Crystal; Space group; Case; experiment; Functional; Result
CaNi₂O₈P₂; P-3; -; -; r²SCAN; largest spin moment on one atom 1.710 μB
Co₂TaV₂Zr; Amm2; -; -; GGA-PBE; largest spin moment on one atom 0.000 μB
Cu6CoO4; P42/nmc; -; -; PBE+U; largest spin moment on one atom 2.650 μB
Ba₂MnO₇Sn₂; P-42₁m; -; -; r²SCAN; largest spin moment on one atom 4.460 μB
MnCo3Fe8O16; P-4m2; -; -; r²SCAN; largest spin moment on one atom 4.280 μB
rutile NiF2; P42/mnm; +1.6% biaxial strain in the (001) plane; unstrained NiF2 (tetragonal, P42/mnm): ordered moment = 2 μB (for Ni, 23 K); PBEsol+U; "largest spin moment on one atom 1.795 μB; energy relative to the unstrained cell 3.215 meV/atom; mean in-plane stress, positive in tension 2.776 GPa"
Bi₂MnSe₄; C2/m; -1.5% biaxial strain in the (001) plane, other dimensions held; unstrained Bi2MnSe4 (C2/m): ordered moment = 3.45 μB (single crystal, for Mn, 4.2 K, single-crystal neutron diffraction); GGA-PBE; largest spin moment on one atom 4.655 μB
MnCl2; C2/m; -; -; DFT-LDA; largest spin moment on one atom 4.306 μB
Ni2AlAsO6; Cmcm; -; -; r²SCAN; largest spin moment on one atom 1.690 μB
BaMnO₆SnSr; P3m1; -; -; PBE+U; largest spin moment on one atom 2.987 μB
Fe₁₂Ni₉Si₆Ti₂; Fm-3m; -; -; GGA-PBE; largest spin moment on one atom 2.040 μB
Bi₄F₆Ni₃O₆; I-43m; -; -; PBE+U; largest spin moment on one atom 1.820 μB